DFT results

When C2H5N11O2 (space group P-1, no. 2) is calculated with r²SCAN+D3(BJ)-ATM, the cell volume per atom is 10.3 Å³ per atom. In experiments on it, the volume is 10.44 Å³/atom (153 K, diffraction).
When V2PbO6 (space group P-31m, no. 162) is calculated with DFT (r2SCAN), the cell volume per atom is 12.7 Å³ per atom.
We ran DFT (r2SCAN) on Sn2Pb2S3Te (space group Pmm2, no. 25) (-2.4% uniaxial strain parallel to [100]) and found that its cell volume per atom is 27.9 Å³ per atom.
We ran DFT (PBEsol) on Pb2ScKO6 (space group P4/mmm, no. 123) (pressurized to 6 GPa) and found that its cell volume per atom is 13.8 Å³ per atom.
When CuAgIr4 (space group Amm2, no. 38) is calculated with HISS, the cell volume per atom is 14.0 Å³ per atom.
We ran DFT (r2SCAN) on RbSc5Te8 (space group C2/m) (+2% uniaxial strain along [100]) and found that its cell volume per atom is 32.5 Å³ per atom.
We ran DFT (PBEsol) on C4Si (space group R3m, no. 160) (+2.4% uniaxial strain parallel to [0001]) and found that its cell volume per atom is 7.7 Å³ per atom.
We ran DFT (r2SCAN) on CoFeEu6C8 (space group P-1, no. 2) and found that its cell volume per atom is 16.6 Å³ per atom.
We ran hybrid DFT (HSE06) on ZrNbPd12Sb2 (space group I4/mmm) and found that its cell volume per atom is 15.8 Å³ per atom.
When InAu (space group Pnma, no. 62) is calculated with DFT (PBEsol), the cell volume per atom is 20.7 Å³ per atom.
We ran DFT (r2SCAN) on Co2Fe2Mn3 (space group Fmmm, no. 69) and found that its cell volume per atom is 12.8 Å³ per atom.
When TaSe2 (space group R-3m, no. 166) (+2.4% uniaxial strain parallel to [1-100]) is calculated with rev-vdW-DF2, the cell volume per atom is 22.6 Å³ per atom. As measured, unstrained TaSe2 (P63/mmc) has a volume of 21.58 Å³/atom (diffraction).